Computed values

- epsilon-triiron nitride: r²SCAN length of lattice vector a 4.678 Å, cell length c 4.292 Å, calculated density 7.413 g/cm³, nearest-neighbor distance averaged over all atoms 1.911 Å; vs experimental value: a = 4.716, c = 4.394 Å (diffraction), density = 7.36 g/cm³
- ordered KLiSe0.5Te0.5 (P4mm), ε_[110] = +1.2%, uniaxial: r²SCAN length of lattice vector a 4.694 Å, cell length c 7.461 Å, calculated density 3.017 g/cm³, nearest-neighbor distance averaged over all atoms 2.950 Å, smallest first-neighbour distance of tellurium 2.821 Å, maximum first-shell bond length around tellurium 2.821 Å
- Zr2O (P-3m1): r²SCAN length of lattice vector a 3.277 Å, cell length c 5.193 Å, calculated density 6.825 g/cm³, nearest-neighbor distance averaged over all atoms 2.318 Å, average distance between Zr and its 3 nearest neighbours 2.318 Å
- silicon(IV) oxide (Cc), (010) biaxial strain, ε = +1.6%: r²SCAN length of lattice vector a 5.134 Å, lattice constant b 8.638 Å, cell length c 8.414 Å, calculated density 2.140 g/cm³, nearest-neighbor distance averaged over all atoms 1.609 Å, smallest first-neighbour distance of silicon 1.606 Å; vs experimental value: SiO2 (Cc): a = 18.49, b = 4.991 Å (single crystal, single-crystal X-ray diffraction, on the paper's own axes); unstrained SiO2 (tridymite (monoclinic), Cc): density = 2.27 g/cm³
- ZrMo2SiC4 (P3m1): r²SCAN length of lattice vector a 3.429 Å, cell length c 10.13 Å, calculated density 5.783 g/cm³, nearest-neighbor distance averaged over all atoms 1.984 Å, smallest first-neighbour distance of silicon 1.859 Å, maximum first-shell bond length around silicon 2.040 Å
- γ-titanium monoaluminide, ε_[001] = -1%, uniaxial: r²SCAN length of lattice vector a 2.823 Å, cell length c 4.013 Å, calculated density 3.885 g/cm³, nearest-neighbor distance averaged over all atoms 2.823 Å, smallest first-neighbour distance of aluminum 2.823 Å, maximum first-shell bond length around aluminum 2.831 Å; vs experimental value: TiAl (tetragonal P4/mmm): a = 2.826, c = 4.074 Å (phase in multiphase Dy-doped Ti-Al alloy, XRD Rietveld refinement); unstrained TiAl (γ, tetragonal, P4/mmm): density = 3.84 g/cm³
- BaTeSe2 (P4mm), (001) biaxial strain, ε = -1%: r²SCAN length of lattice vector a 5.359 Å, cell length c 4.366 Å, calculated density 5.600 g/cm³, nearest-neighbor distance averaged over all atoms 2.932 Å, smallest first-neighbour distance of selenium 2.763 Å, maximum first-shell bond length around selenium 2.763 Å
- Zr2N2Te (P63/mmc), external pressure of 5 GPa: r²SCAN length of lattice vector a 3.668 Å, cell length c 13.90 Å, calculated density 6.931 g/cm³, nearest-neighbor distance averaged over all atoms 2.334 Å, smallest first-neighbour distance of tellurium 3.053 Å, maximum first-shell bond length around tellurium 3.668 Å
- calcium monoaluminate (P21/m), ε_[100] = +2.4%, uniaxial: r²SCAN length of lattice vector a 5.693 Å, lattice constant b 3.733 Å, cell length c 7.058 Å, calculated density 3.574 g/cm³, nearest-neighbor distance averaged over all atoms 1.958 Å, smallest first-neighbour distance of oxygen 1.885 Å; vs experimental value: CaAl2O4 (P21/m): a = 5.556, b = 3.763, c = 7.056 Å (on the paper's own axes); unstrained CaAl2O4 (P21/c): density = 2.98 g/cm³
- CaY2Au3 (P4/mmm): r²SCAN length of lattice vector a 3.593 Å, cell length c 10.83 Å, calculated density 9.605 g/cm³, nearest-neighbor distance averaged over all atoms 3.070 Å
- Zn3Al (Pm-3m): r²SCAN length of lattice vector a 3.904 Å, calculated density 6.229 g/cm³, nearest-neighbor distance averaged over all atoms 2.760 Å
- Sc2MnFeAu8 (I4/mmm): r²SCAN length of lattice vector a 4.908 Å, cell length c 17.38 Å, calculated density 14.10 g/cm³, nearest-neighbor distance averaged over all atoms 2.808 Å
- TiAgIn (F-43m): HSE length of lattice vector a 6.291 Å, calculated density 7.219 g/cm³, nearest-neighbor distance averaged over all atoms 2.724 Å, average distance between Ti and its 4 nearest neighbours 2.724 Å
- Ge2BiSbSe5 (Cm), -1% uniaxial strain along [100]: r²SCAN length of lattice vector a 12.73 Å, lattice constant b 5.751 Å, cell length c 9.044 Å, calculated density 5.862 g/cm³, nearest-neighbor distance averaged over all atoms 2.612 Å, smallest first-neighbour distance of selenium 2.498 Å
- VCrIr3Co3 (P-6m2): r²SCAN (remark: doubtful) length of lattice vector a 5.318 Å, cell length c 4.152 Å, calculated density 13.99 g/cm³, nearest-neighbor distance averaged over all atoms 2.576 Å
- InAl2N3 (P3m1), ε_[0001] = -2%, uniaxial: r²SCAN length of lattice vector a 3.241 Å, cell length c 7.864 Å, calculated density 4.894 g/cm³, nearest-neighbor distance averaged over all atoms 1.904 Å, smallest first-neighbour distance of nitrogen 1.836 Å, maximum first-shell bond length around nitrogen 2.155 Å